At the PBEsol level, the silver arsenide Ag$_{3}$As (space group Pmm2) shows an electronic density of states near the Fermi level (within about 0.2 eV) of 0.298 states/eV per atom and an average band velocity magnitude at E$_{F}$ of 7.699 10⁵ m/s.
At the PBEsol level, a 2D sheet of WMoSe$_{3}$Te shows a ΔE$_{f}$ of -0.5 eV per atom.
At the WC level, the zirconium nitride ZrN (space group P6$_{3}$/mmc) (remark: doubtful) shows an electronic density of states near the Fermi level (within about 0.2 eV) of 0.310 states/eV per atom and an average band velocity magnitude at E$_{F}$ of 5.739 10⁵ m/s.
According to PW91, Zn$_{2}$SSe (space group P3m1) (uniaxial strain ε = +1% along [0001]) has a conduction-band effective mass of 0.13 m_0.
At the GFN1-xTB (tight binding) level, PbSi$_{4}$Ge$_{5}$ (space group I$\bar{4}$m2) shows a minimum optical phonon frequency ω$_{min}$ at the Γ point (imaginary modes negative) of 34.30 cm-1.
According to PBEsol, the hafnium titanium germanide HfTiGe$_{2}$ (space group Pmn2$_{1}$) (fixed HfTiSi$_{2}$ cell) has an electronic density of states near the Fermi level (within about 0.2 eV) of 0.244 states/eV per atom.
At the RPBE level, SnSiC2 (space group P3m1) (-1.2% biaxial strain in the (0001) plane) shows a conduction-band effective mass of 0.48 m_0.
At the PBEsol level, the gallium aluminum antimonide Ga$_{4}$AlSb$_{5}$ (space group I$\bar{4}$) (remark: doubtful: the gap is so narrow that the bands may be inverted) shows a harmonic mean of the directional hole effective masses of 0.049 m_0.
According to PBE, Cr2TeO6 (space group P42/mnm) (remark: not the ground state) has an a-axis lattice constant of 4.595 angstrom, a c-axis length of 9.153 angstrom, a D$_{calc}$ of 5.630 g/cm³ and a mean NN distance of 1.972 angstrom. In experiments on Cr2TeO6 (P42/mnm), a = 4.545, c = 8.995 Å (4 K, neutron powder diffraction).
At the r2SCAN level, a 2D sheet of lead zirconium bromide PbZrBr$_{6}$ (ε$_{biax}$ = +3% in plane) shows an ionization potential of 7.4 eV.
According to SevenNet-l3i5 (machine-learned potential), intermetallic SrLi (space group Pm$\bar{3}$m) (remark: without LO-TO splitting) has a highest Γ-point phonon frequency of 210 cm-1.
According to PET-OMat-S (machine-learned potential), intermetallic Ag$_{3}$Cu$_{3}$In$_{2}$ (space group Pmm2) has a minimum optical phonon frequency ω$_{min}$ at the Γ point (imaginary modes negative) of 67.65 cm-1.
At the r2SCAN+D3(BJ) level, MoSeS (space group P$\bar{3}$m1) ((0001) biaxial strain, ε = +1.6%) shows a volume of 20 Å³/atom.
At the PBEsol level, HfSnO4 (space group P4/mmm) shows a ΔE$_{f}$ of -2.5 eV per atom.
At the PBE level, InGaP2 (space group Cm) (+0.75% uniaxial strain along [100]) shows a volume of 24 Å³/atom.
At the PET-MAD-S 1.6 (machine-learned potential) level, SnSi$_{5}$C$_{2}$Ge$_{4}$ (space group Cm) (uniaxial strain ε = +2.4% along [100]) shows a volume of 18 Å³/atom.